DFT results

| Formula | Symmetry | Case | Method | Volume [Å³ per atom] | measured |
|---|---|---|---|---|---|
| NaSbSTe | Pmm2, #25 | - | DFT (PBE) | 27 | - |
| ScAlP2 | P3m1 | at 4 GPa | PET-OMAD-S (machine-learned potential) | 22 | - |
| wurtzite CuCl | P6₃mc, #186 | -2% uniaxial strain along [1-100] | GFN1-xTB (tight binding) | 21 | unstrained CuCl (P63mc): volume = 21.25 Å³/atom (diffraction) |
| ScRuGe | P-62m | - | DFT-LDA | 15 | - |
| tungstenite (WS₂) | P6₃/mmc, #194 | - | rev-vdW-DF2 | 18 | volume = 17.68 Å³/atom (diffraction) |
| tungsten molybdenum carbide WMoC | Pnc2, #30 | +3% uniaxial strain along [100] | MACE-MPA-0 (machine-learned potential) | 13 | - |
| HfGeSi₄N₈ | Pm, #6 | +1.5% uniaxial strain along [010] | GFN1-xTB (tight binding) | 12 | - |
| Pt-Au-Sn compound PtAuSn₈ | C222, #21 | -2.4% biaxial strain in the (010) plane | PET-OMAD-S (machine-learned potential) | 24 | - |
| ordered TiTa₁.₅Nb₁.₅C₂ | P3m1, #156 | - | DFT (r2SCAN) | 14 | - |
| CuAu-ordered Ga₀.₅Al₀.₅As | - | - | PET-OMat-S (machine-learned potential) | 24 | - |
| strontium scandium tin silicide SrScSn₂Si₂ | Amm2, #38 | -1% biaxial strain in the (001) plane | DFT (PBEsol) | 23 | - |
| Ge5Si7 | Cm | -1% biaxial strain in the (001) plane | Tersoff (force field) | 21 | - |
| GaAl2PAs2 | P3m1 | +0.75% uniaxial strain along [0001] | PBEsol+D3 | 22 | - |
| indium telluride InTe | P6₃/mmc, #194 | - | DFT-LDA | 34 | InTe (Fm-3m): volume = 29.22 Å³/atom (diffraction) |
| cubic GaN | - | - | DFT-LDA | 11 | GaN (P63mc): volume = 11.52 Å³/atom (diffraction) |
| hafnium zirconium tantalum silicide HfZr₂TaSi₄ | Pmmm, #47 | - | PET-MAD-S 1.6 (machine-learned potential) | 17 | - |
| Cr-Fe compound CrFe₄ | C2/m, #12 | +2.4% uniaxial strain along [001] | MACE-MPA-0 (machine-learned potential) | 12 | - |
| ordered Sn₀.₁₂₅Si₀.₈₇₅ | Pm, #6 | +1.5% biaxial strain in the (100) plane | AM05 | 22 | - |
| Ir-Al compound IrAl₅ | R-3c, #167 | +1.6% biaxial strain in the (0001) plane | PET-OMat-S (machine-learned potential) | 15 | - |
| K6MnCl8 | Fm-3m | - | DFT (r2SCAN) | 32 | - |
| ordered Ge₂.₅Si₀.₅N₄ | I-4, #82 | - | DFT (PBE) | 11 | - |
| TaWN2 | P3m1 | - | DFT (PBE) | 13 | - |
| Zn5S2Se2Te | R3m | -0.8% biaxial strain in the (0001) plane | DFT (PBEsol) | 22 | - |
| vanadium niobium carbide VNbC₂ | P-6m2, #187 | at 10 GPa | DFT (PBE) | 10 | - |